DFT results

elemental silicon-I, Fe–Ga complex (Fe_i–Ga_Si); hybrid DFT (HSE06) (remark: at or just beyond a band edge in HSE06); acceptor level (0/-1) above Ev 1.22 eV; acceptor level (0/-1) below Ec -0.07 eV
Hf2Si (I4/mcm), Hf and Si on each other's sites, charge: 0; DFT (r2SCAN); energy cost of swapping two nearby atoms 4.97 eV
(001) LaMnN2 surface (Pmmn), terminated by N over La; DFT (r2SCAN); outward shift δz of outer N atoms with respect to mid-slab -0.05 Å
Ruddlesden-Popper bilayer calcium ruthenate, neutral Ca vacancy, 8b position, fractional coordinates (0.19, 0.24, 0.12), calcium-rich conditions; DFT (r2SCAN); ΔEf 5.89 eV
Sr3AlAs3 (Cmce), substitutional Se on the As site, 16g position, fractional coordinates 0.16, 0.2, 0.62, growth environment where the defect forms most readily; r²SCAN+rVV10 with HSE06 band edges; midgap formation energy 0.45 eV
cubic Y2O3 (Ia-3), Zr on Y's site next to Zr on Y's site; hybrid DFT (HSE06); E_bind (> 0 is attractive) for Zr_Y^+1 + Zr_Y^+1 ⇌ (Zr_Y-Zr_Y)^+2 -0.31 eV; E_bind (> 0 is attractive) for Zr_Y^0 + Zr_Y^0 ⇌ (Zr_Y-Zr_Y)^0 0.28 eV; E_bind (> 0 is attractive) for Zr_Y^-1 + Zr_Y^0 ⇌ (Zr_Y-Zr_Y)^-1 0.18 eV; E_bind (> 0 is attractive) for Zr_Y^-1 + Zr_Y^-1 ⇌ (Zr_Y-Zr_Y)^-2 -0.08 eV
(120) SiS2-type beryllium dibromide surface, terminated by Br over Be2Br2; r²SCAN+rVV10; average surface stress (fxx + fyy)/2 (positive in tension) 0.0 N/m
(001) Sc6Ga2CO surface (P4/mmm), terminated by Sc2O over ScGa; DFT (r2SCAN); electron work function 3.22 eV
WMo3 (Fm-3m), (100) surface, ending in half a plane of Mo over WMo; DFT (r2SCAN); average surface stress (fxx + fyy)/2 (positive in tension) 2.5 N/m
(100) AgAl5S8 surface (F-43m), terminated by a half-occupied layer of Ag over 2 S, from the bulk band edges; hybrid DFT (HSE06); electron affinity χ 3.55 eV
wurtzite-derived Mg2PN3; DFT (r2SCAN); cell volume per atom 10.8 Å³ per atom; vs experiment: volume 10.87 Å³/atom (diffraction)
Ba4In2Te2Se5 (P4/mbm), F on Se's site, site 2a at 0 0 0; r²SCAN+rVV10 with HSE06 band edges; unpaired-spin count for q = +1 0.00; unpaired-spin count for q = 0 1; unpaired-spin count for q = -1 0.00